Simulation summary

We ran PET-OMat-S (machine-learned potential) on Sc3GaO (scandium gallium oxide) (Pm-3m, cubic) and found that its volume is 17 Å3/atom.
We ran r2SCAN on CrB-type NbB (Cmcm) and found that its volume is 11 Å3/atom. Measurements on NbB (Cmcm) find a volume of 11.39 Å³/atom (diffraction).
We ran PET-OMAD-S (machine-learned potential) on ScAg2Zn (Fm-3m) and found that its volume is 17 Å3/atom.
We ran HSE06 on MgAg2SiSe4 (I-42m) and found that its volume is 25 Å3/atom.
When In2TaNbO8 (indium tantalum niobium oxide) (P2, monoclinic) ((010) biaxial strain, ε = +1.5%) is calculated with PET-OMAD-S (machine-learned potential), the volume is 12 Å3/atom.
We ran N12 on intermetallic TiMo7 (P4/mmm, tetragonal) and found that its volume is 15 Å3/atom.
We ran PBEsol on BiAsTe3 (P21/m, monoclinic) and found that its volume is 32 Å3/atom.
When intermetallic VRhZn (P4/nmm, tetragonal) is calculated with HSE06, the volume is 13 Å3/atom.
When Sc2O2BrI (P4mm, tetragonal) is calculated with rev-vdW-DF2, the volume is 19 Å3/atom.
When CsTl2BiF6 (cesium thallium bismuth fluoride) (R3, rhombohedral) is calculated with HISS+SOC, the volume is 23 Å3/atom.
We ran PET-MAD-S 1.6 (machine-learned potential) on intermetallic Au5Ag (P-62m, hexagonal) and found that its volume is 18 Å3/atom.
We ran r2SCAN+rVV10 on CaTlSCl (R3m, rhombohedral) and found that its volume is 27 Å3/atom.
When hexagonal GaTe (P63/mmc, hexagonal) (under uniaxial strain of +2.4% in the [1-100] direction) is calculated with r2SCAN+D3(BJ), the volume is 31 Å3/atom. Experimentally, unstrained GaTe (C2/m) has a volume of 29.94 Å³/atom (diffraction).
When AgBr3 (silver bromide) (R-3m, rhombohedral) is calculated with PBEsol, the volume is 30 Å3/atom.
We ran LDA on Hf2Ge (hafnium germanide) (I4/mcm, tetragonal) (under uniaxial strain of +1% in the [110] direction) and found that its volume is 18 Å3/atom.
When KAuH2 (R-3m) is calculated with r2SCAN+D3(BJ), the volume is 21 Å3/atom.
When FrRb2Ag3As2 (R-3m) is calculated with PET-MAD-S 1.6 (machine-learned potential), the volume is 32 Å3/atom.
When Zr3S2Se2Te2 (P3m1, trigonal) is calculated with r2SCAN+D3(BJ), the volume is 26 Å3/atom.
When ScGaN2 (scandium gallium nitride) (Cm, monoclinic) (under uniaxial strain of -1% in the [010] direction) is calculated with PBEsol, the volume is 12 Å3/atom.
We ran PBE0 on Ag2YGaSe4 (silver yttrium gallium selenide) (I-4, tetragonal) and found that its volume is 28 Å3/atom.
We ran PBEsol on CuAgGa2Se4 (I-4) and found that its volume is 23 Å3/atom.
When intermetallic IrPtSn4 (P4/mmm, tetragonal) ((001) biaxial strain, ε = -0.8%) is calculated with r2SCAN+SOC, the volume is 22 Å3/atom.
When Ta3TiC4 (tantalum titanium carbide) (Pmmm, orthorhombic) is calculated with HSE06, the volume is 11 Å3/atom.
We ran r2SCAN on GeSi10C (P3m1, trigonal) ((11-20) biaxial strain, ε = -0.75%) and found that its volume is 19 Å3/atom.
We ran HSE06 on Ta4ZnC2S (P-6m2) and found that its volume is 14 Å3/atom.
We ran HSE06 on MgPd2Ga (P63/mmc) and found that its volume is 17 Å3/atom.
When K2CdBr3Cl (Cm) is calculated with PBEsol, the volume is 31 Å3/atom.
When PdNiGe (palladium nickel germanide) (P4/nmm, tetragonal) is calculated with PBEsol, the volume is 13 Å3/atom.
When ScZnGaGe (scandium zinc gallium germanide) (Pmmm, orthorhombic) is calculated with LDA, the volume is 16 Å3/atom.
We ran MACE-MPA-0 (machine-learned potential) on intermetallic CoPt4 (I4/mmm, tetragonal) and found that its volume is 15 Å3/atom.
We ran MACE-MPA-0 (machine-learned potential) on intermetallic TiRhZn (P-3m1, trigonal) and found that its volume is 15 Å3/atom.
We ran PBEsol on TiO2-II (under uniaxial strain of +2.4% in the [010] direction) and found that its volume is 10 Å3/atom. Experimentally, unstrained TiO2 (P42/mnm) has a volume of 10.39 Å³/atom (diffraction).